DFT results

Calculations on rhombohedral HgSSe4Zn4 [R3m, #160] (+0.5% biaxial strain parallel to (10-10)) with DFT-r2SCAN yield a lowest optical phonon at the zone centre (negative if imaginary) of 22.24 cm⁻¹. Calculations on AlB2N3 [I-4m2] (+2.25% biaxial strain in the (110) plane, other dimensions held) with HSE12 yield a theoretical smallest direct gap of 5.412 eV. Calculations on orthorhombic Al2GaNP2 [Imm2, #44] with DFT-HSE06 yield a theoretical band gap of 1.59 eV. Calculations on orthorhombic silver thioarsenate (Ag3AsS4) [Pmn21, #31] with DFT-PBEsol yield an energy of formation of -0.09 eV/atom. Calculations on CuPt-ordered Ga0.5Al0.5As [R3m, #160] (+1.5% biaxial strain parallel to (0001)) with GFN1-xTB (tight binding) yield a volume of 23.3 Å³/atom. Calculations on stannite copper cadmium tin sulfide [I-42m, #121] (+2.4% [100] uniaxial strain) with DFT-r2SCAN yield a theoretical band gap of 0.25 eV. As measured, unstrained Cu2CdSnS4 (tetragonal, I-42m) has a band gap of 1.39 eV. With DFT-PBEsol, we obtain for antiperovskite AlCLa3 a density of states within about 0.4 eV of the Fermi level of 0.810 states/eV per atom, a shear modulus (Hill average) of 35.38 GPa, a Young's modulus (Hill average) of 88.63 GPa, an elastic constant C11 of 110.5 GPa, an elastic constant C12 of 34.30 GPa and an elastic constant C44 of 33.68 GPa. Calculations on hexagonal AuSnY [P63mc, #186] with DFT-PBEsol yield a volume of 22.8 Å³/atom. As measured, it has a volume of 22.87 Å³/atom (diffraction). Calculations on triclinic Br2I4InRb2Sc [P-1, #2] with DFT-r2SCAN yield a lattice constant a of 7.777 Å, a lattice constant b of 8.205 Å, a lattice constant c of 8.507 Å, a density of 3.932 g/cm³ and a mean distance to the nearest neighbour of 2.982 Å. Calculations on tetragonal CuMnZn6 [P4/mmm, #123] (+2% biaxial strain parallel to (001)) with mTASK yield a net moment of 0.48 μB/atom. With OFR2, we obtain for orthorhombic IrRuY [Imma, #74] a density of states within about 0.2 eV of the Fermi level of 0.949 states/eV per atom. With DFT-PBEsol, we obtain for orthorhombic IrNiSr [Imma, #74] a density of states within about 0.2 eV of the Fermi level of 0.714 states/eV per atom, a shear modulus (Hill average) of 53.74 GPa, a Young's modulus (Hill average) of 141.3 GPa, a Poisson's ratio (Hill average) of 0.314, a longitudinal speed of sound in a polycrystal of 4.287 km/s and a transverse speed of sound in a polycrystal of 2.231 km/s. With DFT-r2SCAN, we obtain for L12 Ir3Ti [Pm-3m, #221] a density of states within about 0.4 eV of the Fermi level of 0.678 states/eV per atom, a shear modulus (Hill average) of 182.1 GPa, a Young's modulus (Hill average) of 459.4 GPa, an elastic constant C11 of 473.5 GPa, an elastic constant C12 of 244.5 GPa and an elastic constant C44 of 248.5 GPa. With DFT-HSE06, we obtain for trigonal SSnTe7Zr3 [P3m1, #156] (-2.4% biaxial strain parallel to (0001)) a density of states within about 0.4 eV of the Fermi level of 0.213 states/eV per atom. Calculations on tetragonal AlInScY [P4mm, #99] with DFT-HSE06 (remark: without LO-TO splitting) yield a top optical phonon of 242 cm-1. With DFT-PBEsol, we obtain for KAuH2 [R-3m] (remark: without LO-TO splitting) a top optical phonon of 2077 cm-1. Calculations on hexagonal GeLaPt [P63/mmc, #194] with DFT-r2SCAN yield a theoretical band gap of 0.00 eV. Experimentally, GeLaPt (I41md) has a band gap of 0 eV (a metal, no gap). Calculations on tetragonal MoNiPt2 [P4/mmm, #123] with DFT-HSE06 yield a bulk modulus of 190 GPa. Calculations on InGaAlVAs4 [Pm] (+2.4% uniaxial strain along [100], other dimensions held) with r2SCAN0 yield a largest spin moment on one atom of 2.030 μB, an energy relative to the unstrained cell of 5.179 meV/atom and a uniaxial stress, positive in tension of 2.820 GPa. Calculations on Zn2AlNO2 [Cmc21] with DFT-PBEsol yield an energy of formation of -1.53 eV/atom. Calculations on monoclinic I2Pb3S2 [C2/m, #12] with HISS yield a theoretical band gap of 2.27 eV. Calculations on trigonal HfN6Ti2Zr3 [P-3m1, #164] with DFT-r2SCAN yield a theoretical band gap of 0.00 eV. With v2-sregTM, we obtain for trigonal GaSc3Zn2 [P-3m1, #164] (-0.8% biaxial strain parallel to (0001)) a theoretical band gap of 0.00 eV. With GW (G0W0 from r2SCAN), we obtain for In3AlAs2Sb2 [Pmm2] a theoretical smallest direct gap of 0.519 eV. Calculations on GaAsSSe3 [P1] with optB88-vdW yield a volume of 26.3 Å³/atom. Calculations on FeSi-type ruthenium monosilicide [P213, #198] (-3% [001] uniaxial strain) with DFT-HSE06 yield a theoretical smallest direct gap of 0.799 eV, an energy relative to the unstrained cell of 9.486 meV/atom and a uniaxial stress, positive in tension of -8.155 GPa. In experiments on unstrained RuSi (P213), the band gap is 0.26 eV (electrical transport). Calculations on trigonal AgF6RbSi [P312, #149] with DFT-r2SCAN yield a lattice constant a of 5.773 Å, a density of 3.585 g/cm³ and a mean distance to the nearest neighbour of 1.906 Å. Calculations on tetragonal Au6CdPd [I4/mmm, #139] with HSEsol yield a theoretical band gap of 0.00 eV. Calculations on orthorhombic GePW2 [Cmm2, #35] with DFT-HSE06 yield a theoretical band gap of 0.00 eV. With PET-OMAD-S (machine-learned potential), we obtain for perovskite potassium magnesium fluoride [Pm-3m, #221] a volume of 12.7 Å³/atom. Measurements on it find a volume of 12.70 Å³/atom (diffraction). With DFT-HSE06, we obtain for pyrite-type N2Si (+2.4% biaxial strain parallel to (001)) a theoretical smallest direct gap of 7.045 eV. With optPBE-vdW, we obtain for cubic ordered Sr0.5Ca0.5Cd [Fm-3m, #225] a volume of 30.9 Å³/atom.